Simulation summary

When unstrained HfTiO4 (Pbcn) is measured, the density is 7.21 g/cm³. We ran r2SCAN meta-GGA on HfTiO4 (space group Pmmm) (-1.5% uniaxial strain along [010]) and found that its lattice parameter a is 3.115 Å, its lattice constant b is 6.550 Å, its c is 6.677 Å, its ρ_calc is 7.078 g/cm^3, its average distance from each atom to its closest neighbor is 1.993 Å and its minimum first-shell coordination distance d_min of O is 1.936 Å.
When tetragonal Al₃PAs₂ (space group I4̄m2) (uniaxial ε_[001] = +3.6%, ε⊥ = 0) is calculated with GW (G₀W₀@PBE), the theoretical E_gap is 2.07 eV.
We ran DFT (PBEsol) on BVO4 (space group I-4) (-0.8% uniaxial strain along [110]) (remark: without LO-TO splitting) and found that its highest-frequency Γ mode without LO–TO splitting is 1078 cm⁻¹.
We ran DFT (PBE) on Mg4TeSe3 (space group P-43m) and found that its me* is 0.21 m_e.
We ran PBE+D3(BJ) on rhombohedral ReSSe (space group R3m) and found that its mean density of states in a window of roughly ±0.2 eV centred on EF is 0.692 states/eV per atom and its average band velocity magnitude at EF is 3.512 10⁵ m/s.
In the lab, unstrained BaSb2O6 (P-31m) shows a = 5.304, c = 5.76 Å (294 K, diffraction). When trigonal barium antimonate (space group P3̄1m) (-0.8% isotropic strain within the (0001) plane) is calculated with DFT (PBEsol), the lattice parameter a is 5.304 Å, the c is 5.821 Å, the ρ_calc is 5.583 g/cm^3, the average distance from each atom to its closest neighbor is 2.083 Å, the minimum first-shell coordination distance d_min of O is 2.007 Å and the distance from oxygen to the furthest atom in its first coordination sphere is 2.007 Å.
When rhombohedral lithium scandium tetrafluoride (space group R3̄m) is calculated with r2SCAN meta-GGA, the cell volume per atom is 11.0 Å³ per atom.
When TiSnS3Se (space group P3m1) (-3% biaxial strain in the (0001) plane) is calculated with PBE+D3(BJ), the (0001) out-of-plane strain is 1.933 %.
When hexagonal ScMn₆Sn₃Si₃ (space group P6̄m2) (under biaxial strain of +2.4% in the (0001) plane, other dimensions fixed) is calculated with PET-OMat-S (machine-learned potential), the strain-induced change in total energy is 15.15 meV/atom and the mean biaxial stress (tension positive) is 6.167 GPa.
Experiment gives unstrained CaTiO3 (I4/mcm) a volume of 11.76 Å³/atom (298 K, diffraction). We ran PET-MAD-S 1.6 (machine-learned potential) on tetragonal calcium titanate (space group I4/mcm) (uniaxial strain ε = +2.25% along [100]) and found that its cell volume per atom is 11.3 Å³ per atom.
We ran MS2 on triclinic ordered Ta₀.₅Nb₀.₅Sb (space group P1) (P1 ordering, 69% unlike pairs) (remark: doubtful: it includes the strain energy of another functional's geometry) and found that its formation energy per atom is -0.15 eV per atom.
When trigonal ZrSnS₂Se₂ (space group P3m1) is calculated with optB88-vdW, the me* is 0.44 m_e.
We ran DFT (PBEsol) on orthorhombic iridium(III) selenide (space group Pbcn) (+3% isotropic strain within the (001) plane) and found that its cell volume per atom is 18.7 Å³ per atom.
When orthorhombic MnCoB₄ (space group Pmm2) (+2.4% isotropic strain within the (001) plane) is calculated with DFT (PBEsol), the lattice parameter a is 2.877 Å, the lattice constant b is 4.441 Å, the c is 3.716 Å, the ρ_calc is 5.495 g/cm^3, the average distance from each atom to its closest neighbor is 1.890 Å and the minimum first-shell coordination distance d_min of Mn is 2.028 Å.
When trigonal In₂AlNAs₂ (space group P3m1) is calculated with DFT-LDA, the mean density of states in a window of roughly ±0.2 eV centred on EF is 0.117 states/eV per atom.
We ran r2SCAN+rVV10 on Hf2SnGeO8 (space group Immm) (-1.6% biaxial strain in the (001) plane) and found that its theoretical Eg^dir is 2.960 eV.
We ran PET-OMAD-S (machine-learned potential) on tetragonal BeZn₄Te₅ (space group I4̄m2) (remark: without LO-TO splitting) and found that its highest-frequency Γ mode without LO–TO splitting is 463 cm⁻¹.
When unstrained BN (F-43m) is measured, the electronic permittivity is 4.46. We ran DFT (PBEsol) on w-BN (space group P63mc) (+1.5% uniaxial strain along [11-20]) and found that its lowest zone-centre optic mode frequency (negative when imaginary) is 466.6 cm⁻¹ and its ⟨ε∞⟩ is 4.654.
In the lab, BaZrO3 (Pm-3m) at ambient pressure shows a volume of 14.73 Å³/atom (diffraction). We ran DFT (PBE) on cubic BaZrO3 (space group Pm-3m) (at 4.5 GPa) and found that its cell volume per atom is 14.7 Å³ per atom.
We ran LDA (VWN) on tetragonal Fe₅Co₂PdNi₂ (space group P4/mmm) (P = 6 GPa) and found that its magnetic moment per atom is 1.86 μ_B/atom.
We ran PET-OMat-S (machine-learned potential) on tetragonal ordered W₀.₅Mo₀.₅O₃ (space group P4mm) and found that its lowest zone-centre optic mode frequency (negative when imaginary) is -132.3 cm⁻¹.
When tetragonal Ga₂AlAs₃ (space group I4̄m2) (under biaxial strain of +3% in the (001) plane, other dimensions fixed) is calculated with PBEsol+D3(BJ), the strain-induced change in total energy is 20.02 meV/atom and the mean biaxial stress (tension positive) is 4.506 GPa.
We ran PW91 on defect pyrochlore CsW₂O₆ (-4.5% isotropic strain within the (001) plane) and found that its mean density of states in a window of roughly ±0.4 eV centred on EF is 0.479 states/eV per atom.
When a two-dimensional structure of arsenic(III) sulfide (+1% in-plane uniaxial strain perpendicular to the shortest lattice vector) is calculated with DFT (PBEsol), the electron affinity is 3.45 eV.
When rhombohedral PdAuZn₂Ge₂ (space group R3m) is calculated with DFT (PBEsol), the ρ_calc is 9.012 g/cm^3, the average distance from each atom to its closest neighbor is 2.549 Å, the lattice parameter a is 4.204 Å, the c is 20.92 Å and the mean distance between the palladium site and the 8 closest atoms is 2.552 Å.
When orthorhombic WNb₂ReS₈ (space group Pmm2) (-3% isotropic strain within the (001) plane) is calculated with rev-vdW-DF2, the cell volume per atom is 17.4 Å³ per atom.
When CrTiTaN3 (space group P3m1) is calculated with PET-OMat-S (machine-learned potential), the GH is 113.4 GPa, the isotropic Young's modulus in the Voigt–Reuss–Hill (VRH) scheme is 296.3 GPa, the C11 is 427.0 GPa, the C12 is 166.9 GPa, the C13 is 196.1 GPa and the C33 is 332.7 GPa.
We ran rev-vdW-DF2 on YGe2SbTe5 (space group P3m1) (+2.4% uniaxial strain along [0001]) and found that its average lateral strain is -0.565 %.
When hexagonal ordered YIn₀.₅Ga₀.₅O₃ (space group P6̄m2) (P = 12 GPa) is calculated with DFT (PBEsol), the dilatation ΔV/V is -6.163 %.
We ran PBE+D3(BJ) on LiAg2Al (space group Fm-3m) and found that its C44 is 65.71 GPa, its ν (Hill average) is 0.299, its longitudinal wave speed cL in a polycrystal is 4.532 km s⁻¹, its isotropic aggregate VS is 2.428 km s⁻¹ and its ΘD (elastic) is 327.2 K.
As measured, TaRu (P4/mmm) has a volume of 15.37 Å³/atom (diffraction). We ran DFT (PBE) on TaRu (space group P4/mmm) and found that its cell volume per atom is 16.0 Å³ per atom.
When orthorhombic ordered Hf₀.₂₅Zr₀.₂₅Ti₀.₅N (space group Cmmm) is calculated with PET-OMAD-S (machine-learned potential), the formation energy per atom is -1.91 eV per atom.